Simulation summary

monoclinic Rb₆Zn₂O₅ (No. 12) / r²SCAN+rVV10 with independent particles and HSE06's gap, at long wavelengths / long-wave birefringence by independent particles: 0.073 / long-wave refractive index by independent particles: 1.75
monoclinic TiNb₂O₇ (No. 8) / r²SCAN with independent particles and HSE06's gap, at long wavelengths / long-wave birefringence by independent particles: 0.025 / long-wave refractive index by independent particles: 2.20 [measured: TiNb2O7 (alloy, C2/m): refractive index 2.37 (at 589 nm, spectroscopic ellipsometry)]
cubic Rb₂LiScCl₆ (No. 225) / r²SCAN+rVV10 with independent particles and HSE06's gap, at long wavelengths / long-wave birefringence by independent particles: 0.000 / long-wave refractive index by independent particles: 1.73
monoclinic LiSbS₂ (No. 11) / r²SCAN+rVV10 with independent particles and HSE06's gap, at long wavelengths / long-wave birefringence by independent particles: 0.400 / long-wave refractive index by independent particles: 2.78
K2CuGaP2 (Pmmn) / r²SCAN+rVV10 with independent particles and HSE06's gap, at long wavelengths / long-wave birefringence by independent particles: 1.201 / long-wave refractive index by independent particles: 3.00
SbSI (P3m1) / r²SCAN+rVV10 with independent particles and r²SCAN+rVV10's gap, at long wavelengths / long-wave birefringence by independent particles: 0.373 / long-wave refractive index by independent particles: 3.42 [measured: SbSI (phase not stated): refractive index 2.7 (least principal value)]
cubic Cd₃Ga₄MoO₁₂ (No. 206) / r²SCAN with independent particles and HSE06's gap, at long wavelengths / long-wave birefringence by independent particles: 0.000 / long-wave refractive index by independent particles: 2.19
CsAu3Te2 (P-3m1) / r²SCAN+rVV10 with independent particles and HSE06's gap, at long wavelengths / long-wave birefringence by independent particles: 0.060 / long-wave refractive index by independent particles: 2.67